DFT results

cubic In₂YLu (Fm3̄m)
functional: MACE-MPA-0 (machine-learned potential)
mean atomic volume: 26.2 A^3/atom

Ge3Si2C (I-4m2)
functional: r2SCAN
mean atomic volume: 18.0 A^3/atom

CdZnS2 (P-4m2), at 1.5 GPa
functional: PET-OMAD-S (machine-learned potential)
mean atomic volume: 21.4 A^3/atom

orthorhombic ordered Sn₀.₁₂₅Ge₀.₁₂₅Si₀.₇₅ (Amm2), -0.8% [010] uniaxial strain
functional: PET-MAD-S 1.6 (machine-learned potential)
mean atomic volume: 22.0 A^3/atom

orthorhombic PbHfSrBaO₆ (Pmm2)
functional: MACE-MPA-0 (machine-learned potential)
mean atomic volume: 15.3 A^3/atom

rutile RuO₂
functional: r2SCAN
mean atomic volume: 10.4 A^3/atom
experiment: volume = 10.46 Å³/atom (diffraction)

WNb (Cmmm)
functional: optB86b-vdW
mean atomic volume: 16.7 A^3/atom

hexagonal Be (P6₃/mmc)
functional: r2SCAN
mean atomic volume: 7.9 A^3/atom
experiment: volume = 8.11 Å³/atom (diffraction)

monoclinic In₂NP (Cm)
functional: PBEsol+D3
mean atomic volume: 20.1 A^3/atom

orthorhombic Fe₃In₂ScO₉ (Cmc2₁)
functional: PBE+U
mean atomic volume: 12.0 A^3/atom

cubic Nb (Fm3̄m)
functional: PW91
mean atomic volume: 18.7 A^3/atom
experiment: Nb (Im-3m): volume = 18.07 Å³/atom (diffraction)

cubic AlTi₃Co₄ (Im3̄m)
functional: PBEsol
mean atomic volume: 12.4 A^3/atom

monoclinic Hg₅CdTe₆ (C2), +2% biaxial strain parallel to (001)
functional: PBE
mean atomic volume: 34.7 A^3/atom

hcp Ir (P6₃/mmc)
functional: GFN1-xTB (tight binding)
mean atomic volume: 15.4 A^3/atom
experiment: Ir (Fm-3m): volume = 14.15 Å³/atom (diffraction)

hexagonal CoTe (P6₃/mmc)
functional: PBE
mean atomic volume: 17.8 A^3/atom

α-FeSO₄
functional: MACE-MPA-0 (machine-learned potential)
mean atomic volume: 12.3 A^3/atom
experiment: FeSO4 (Pnma): volume = 11.81 Å³/atom (293 K, diffraction)

hexagonal NaCd₂ (P6₃/mmc), pressurized to 6 GPa
functional: PBE
mean atomic volume: 20.5 A^3/atom

tetragonal BiLiS₂ (P4/mmm)
functional: PBE
mean atomic volume: 21.9 A^3/atom

monoclinic ZnNi₂PdSb₄ (P2/m), +1.5% biaxial strain parallel to (100)
functional: PBE
mean atomic volume: 20.2 A^3/atom

BaSrCu2O4 (Amm2), +1.6% uniaxial strain along [100]
functional: MACE-MPA-0 (machine-learned potential)
mean atomic volume: 16.1 A^3/atom

orthorhombic MoW₂O₉ (Cmmm), +1.2% biaxial strain parallel to (001)
functional: PET-OMat-S (machine-learned potential)
mean atomic volume: 15.9 A^3/atom

trigonal Ga₈Te₂Se₃S₃ (P3m1)
functional: PET-OMat-S+D3(BJ) (machine-learned potential)
mean atomic volume: 24.5 A^3/atom

Ga3PAsSb (Cm)
functional: PET-OMat-S+D3(BJ) (machine-learned potential)
mean atomic volume: 23.8 A^3/atom

orthorhombic WSnO₅ (Pmma), -1.6% biaxial strain parallel to (001)
functional: rev-vdW-DF2
mean atomic volume: 14.9 A^3/atom

orthorhombic AlB₂Sb₃ (Cmcm)
functional: rev-vdW-DF2
mean atomic volume: 21.0 A^3/atom

Zn4S2SeTe (Pmm2), -1% biaxial strain in the (010) plane
functional: PBEsol
mean atomic volume: 21.8 A^3/atom

matlockite-type BaFCl (P4/nmm), at 0.5 GPa
functional: PET-OMat-S (machine-learned potential)
mean atomic volume: 24.0 A^3/atom
experiment: BaFCl (P4/nmm) at ambient pressure: volume = 23.56 Å³/atom (diffraction)

rhombohedral FeLiPO₄ (R3̄)
functional: PET-OMat-S (machine-learned potential)
remark: not the ground state
mean atomic volume: 11.9 A^3/atom
experiment: FeLiPO4 (Pnma): volume = 10.41 Å³/atom (293 K, diffraction)

orthorhombic PdPt₃Fe₄ (Cmmm), +0.5% biaxial strain parallel to (010)
functional: PET-OMat-S (machine-learned potential)
mean atomic volume: 14.0 A^3/atom

rhombohedral MoTi₃ZrN₅ (R3m), -1.6% biaxial strain parallel to (0001)
functional: PET-OMat-S (machine-learned potential)
mean atomic volume: 10.0 A^3/atom

monoclinic ordered Ge₀.₂₅Sn₀.₇₅O₂ (C2/m)
functional: PET-MAD-S 1.6+D3(BJ) (machine-learned potential)
mean atomic volume: 11.3 A^3/atom

orthorhombic SiO₂ (Ima2)
functional: PBEsol
mean atomic volume: 18.2 A^3/atom
experiment: SiO2 (P3121): volume = 12.58 Å³/atom (diffraction)